First-principles data

Within DFT-PBEsol, the (11-20) surface of Zn2CdMgS4 in P3m1 (5.9 Å film) is found to have an ionisation energy of 6.22 eV.
Within DFT-PBEsol, SnCs2GeBrCl5 in Pmmm is found to have a cell volume per atom of 31.6 Å³/atom.
In3AlN2P2 in R3m was studied in DFT (LDA), where its electronic density of states near the Fermi level (within about 0.4 eV) equals 0.121 states/eV per atom and its energy of mixing ΔE_mix (reference states: Al2NP and In2NP, both in space group R3m) equals 6.169 meV per atom.
The (100) surface of CoTiSi in Pnma (9.2 Å film) was studied in DFT-PBE, where its average nearest-neighbor distance ⟨d_NN⟩ equals 2.345 Å, its vertical distance between the film's topmost and bottommost nuclei equals 8.863 Å and its shortest interatomic contact equals 2.200 Å.
The (001) surface of CoFe4 in I4/mmm (21.4 Å film) was studied in LDA (VWN), where its magnetization M equals 2.40 μB per atom.
Within PET-MAD-S 1.6 (machine-learned potential), AgCuAl in P3m1 is found to have a lowest optical-branch frequency at the BZ center (negative for an imaginary mode) of 78.67 cm⁻¹.
fcc Rh was studied in LAK, where its electronic density of states near the Fermi level (within about 0.4 eV) equals 1.477 states/eV per atom.
Within DFT-PBEsol, AlInB4N6 in Cm (remark: doubtful: the cell and its end members may not have kept one structure) is found to have an energy of mixing ΔE_mix (reference states: InAl5N6 and InB5N6, both in space group Cm) of 138.5 meV per atom.
The (100) surface of GaSc5N6 in C2/m (20.3 Å film) was studied in DFT-PBE, where its surface energy equals 1.06 J m⁻².
fluorite-type CoSi2 in Fm-3m was studied in DFT-r2SCAN, where its cell volume per atom equals 12.5 Å³/atom. As measured, CoSi2 (Fm-3m) has a volume of 12.87 Å³/atom (diffraction).
Within DFT-PBE, Al4GaP4As in Cm is found to have a computed largest energy gap near the Fermi level of 1.485 eV and a computed ε(lowest unoccupied) − ε(highest occupied) of 1.485 eV.
Within DFT-HSE06, the (001) surface of GaLiO2 in I41/amd (10.7 Å film) is found to have a computed E_gap of 3.25 eV. When bulk GaLiO2 (orthorhombic, Pna21) is measured, the band gap is 5.6 eV.